tetragonal zinc antimonate (space group P42/mnm) by HSE06 → cell parameter a 4.686 Å, c-axis lattice parameter 9.272 Å [observed: a = 4.66, c = 9.24 Å (tetragonal)]
orthorhombic Ba2In2Se5 (space group Pbca) by revPBE → formation enthalpy -1.24 eV per atom
tetragonal zinc bromide (space group I41/acd) by HSE06+D3 → theoretical minimum direct band gap 4.49 eV
tetragonal barium carbide (space group I4/mmm) by r²SCAN+D3 → cell parameter a 4.356 Å, c-axis lattice parameter 7.225 Å [observed: a = 4.39, c = 7.05 Å]
A-type praseodymium(III) oxide by BEEF-vdW → formation enthalpy -3.32 eV per atom [observed: formation enthalpy = -1810 kJ/mol, or -3.751 eV/atom (powder, 298 K, solution calorimetry)]
α-molybdenum disilicide (space group I4/mmm) by BLYP → formation enthalpy -0.12 eV per atom [observed: formation enthalpy = -132 kJ/mol]
rock-salt sodium fluoride by rVV10 → single-crystal elastic constant C33 113 GPa, single-crystal elastic constant C44 27.2 GPa, single-crystal elastic constant C66 27.2 GPa [observed: C44 = 28.2 GPa (298 K, ultrasonic pulse superposition)]
ferberite (iron tungstate) (space group P2/c) by r²SCANh (remark: in its own antiferromagnetic order) → total magnetic moment per atom 0.00 μB/atom
trigonal sodium sulfite (space group P-3) by optB86b-vdW → volume 13.2 Å3/atom [observed: volume = 13.10 Å³/atom (diffraction)]
ErPdSb (space group F-43m) by B3LYP (remark: 4f levels left out) → theoretical minimum direct band gap 1.39 eV
honeycomb sodium iridate by PBE+D3 → formation enthalpy -1.26 eV per atom
monoclinic CuMnO2 by r²SCAN+U → single-crystal elastic constant C33 400 GPa, single-crystal elastic constant C44 29.7 GPa, single-crystal elastic constant C66 44.7 GPa